| Crystal | Space group | System | Method | Result | observed |
|---|---|---|---|---|---|
| A15 Nb3Sn | Pm-3n | - | GGA-PBEsol | lattice constant a 5.255 Å; density 9.094 g/cm³; mean distance to the nearest neighbour 2.705 Å; mean distance from Sn to its 12 nearest neighbours 2.938 Å | a = 5.29 Å, density = 8.95 g/cm³ (Cr3Si type) |
| Si2N2O | Cmc21 | at 6 GPa | GGA-PBEsol | lattice constant a 8.800 Å; lattice constant b 5.392 Å; lattice constant c 4.791 Å; density 2.927 g/cm³; mean distance to the nearest neighbour 1.662 Å; shortest distance from O to its first shell of neighbours 1.627 Å | Si2N2O (Cmc21): a = 8.871, b = 5.491, c = 4.85 Å (diffraction, on the paper's own axes); Si2N2O (orthorhombic, Cmc21) at ambient pressure: density = 2.81 g/cm³ (theoretical (full) density) |
| antifluorite Na2S | No. 225 | at 2 GPa | GGA-PBEsol | lattice constant a 6.366 Å; density 2.009 g/cm³; mean distance to the nearest neighbour 2.757 Å; shortest distance from S to its first shell of neighbours 2.757 Å; longest distance from S to its first shell of neighbours 2.757 Å; change in volume -5.709 % | Na2S (Fm-3m) at ambient pressure: density = 1.85 g/cm³ (288 to 298 K); Na2S (fluorite, Fm-3m) at ambient pressure: a = 6.53 Å (X-ray diffraction) |
| antifluorite Li2S | - | at 15 GPa | GGA-PBEsol | lattice constant a 5.240 Å; density 2.121 g/cm³; mean distance to the nearest neighbour 2.269 Å; shortest distance from Li to its first shell of neighbours 2.269 Å; longest distance from Li to its first shell of neighbours 2.269 Å; change in volume -20.47 % | Li2S (Fm-3m) at ambient pressure: density = 1.66 g/cm³; Li2S (fluorite, Fm-3m) at ambient pressure: a = 5.7 Å |
| tetragonal KLiTe | No. 129 | - | GGA-PBEsol | lattice constant a 4.767 Å; lattice constant c 7.630 Å; density 3.325 g/cm³; mean distance to the nearest neighbour 3.051 Å; shortest distance from K to its first shell of neighbours 3.496 Å; longest distance from K to its first shell of neighbours 3.551 Å | a = 4.839 Å (Guinier X-ray powder diffraction) |
| rhombohedral AlBP2 | No. 160 | - | GGA-PBEsol | lattice constant a 3.507 Å; lattice constant c 17.87 Å; density 2.610 g/cm³; mean distance to the nearest neighbour 2.078 Å; shortest distance from B to its first shell of neighbours 1.966 Å; longest distance from B to its first shell of neighbours 2.113 Å | - |
| hcp Ti | - | - | GGA-PBEsol | lattice constant a 2.896 Å; lattice constant c 4.578 Å; density 4.781 g/cm³; mean distance to the nearest neighbour 2.834 Å; shortest distance from Ti to its first shell of neighbours 2.834 Å; longest distance from Ti to its first shell of neighbours 2.896 Å | a = 2.95, c = 4.7 Å (hcp (A3)), density = 4.5 g/cm³ (298 K) |
| spinel ZnGa2O4 | Fd-3m | - | GGA-PBEsol | lattice constant a 8.352 Å; density 6.130 g/cm³; mean distance to the nearest neighbour 1.980 Å | a = 8.32 Å (spinel), density = 6.1544 g/cm³ |
| cubic CdTe | - | - | GGA-PBEsol | lattice constant a 6.492 Å; density 5.825 g/cm³; mean distance to the nearest neighbour 2.811 Å; shortest distance from Te to its first shell of neighbours 2.811 Å; longest distance from Te to its first shell of neighbours 2.811 Å | a = 6.477 Å, density = 5.85 g/cm³ (polycrystal, hot-pressed) |
| fluorite-type PtAl2 | Fm-3m | - | GGA-PBEsol | lattice constant a 5.897 Å; density 8.067 g/cm³; mean distance to the nearest neighbour 2.553 Å | a = 5.923 Å (polycrystal, XRD), density = 7.963 g/cm³ (X-ray) |
| cubic LaZn | No. 221 | at 6 GPa | GGA-PBEsol | lattice constant a 3.574 Å; density 7.428 g/cm³; mean distance to the nearest neighbour 3.096 Å; shortest distance from La to its first shell of neighbours 3.096 Å; longest distance from La to its first shell of neighbours 3.096 Å; change in volume -8.951 % | LaZn (cubic, Pm-3m) at ambient pressure: a = 3.758 Å |
| Ti2InC | P63/mmc | at 7.5 GPa | GGA-PBEsol | lattice constant a 3.061 Å; lattice constant c 13.78 Å; density 6.611 g/cm³; mean distance to the nearest neighbour 2.296 Å; shortest distance from In to its first shell of neighbours 2.934 Å; longest distance from In to its first shell of neighbours 3.061 Å | Ti2InC (211 MAX phase, hexagonal, P63/mmc) at ambient pressure: a = 3.133, c = 14.1 Å (powder, 300 K, synchrotron XRD); Ti2InC (P63/mmc) at ambient pressure: density = 6.2 g/cm³ (theoretical density from lattice parameters) |
| rhombohedral ordered In0.5Al0.5N | No. 160 | biaxially strained by +0.8% in the (0001) plane | GGA-PBEsol | lattice constant a 3.327 Å; lattice constant c 16.33 Å; density 5.404 g/cm³; mean distance to the nearest neighbour 1.957 Å; shortest distance from N to its first shell of neighbours 1.863 Å; longest distance from N to its first shell of neighbours 2.177 Å | - |
| hexagonal ordered Si0.5Ge0.5 | No. 187 | - | r²SCAN | lattice constant a 3.906 Å; lattice constant c 6.451 Å; density 3.925 g/cm³; mean distance to the nearest neighbour 2.380 Å; shortest distance from Si to its first shell of neighbours 2.364 Å; longest distance from Si to its first shell of neighbours 2.396 Å | - |
| tetragonal ordered In0.5Al0.5P | No. 115 | - | GGA-PBEsol | lattice constant a 4.008 Å; lattice constant c 5.665 Å; density 3.718 g/cm³; mean distance to the nearest neighbour 2.420 Å; shortest distance from P to its first shell of neighbours 2.384 Å; longest distance from P to its first shell of neighbours 2.528 Å | - |
| tetragonal PtS | No. 131 | - | GGA-PBEsol | lattice constant a 3.474 Å; lattice constant c 6.069 Å; density 10.30 g/cm³; mean distance to the nearest neighbour 2.306 Å; mean distance from S to its 4 nearest neighbours 2.306 Å | a = 3.47, c = 6.11 Å (cooperite, 298 K, X-ray diffraction), density = 10.25 g/cm³ (tetragonal, 298 K) |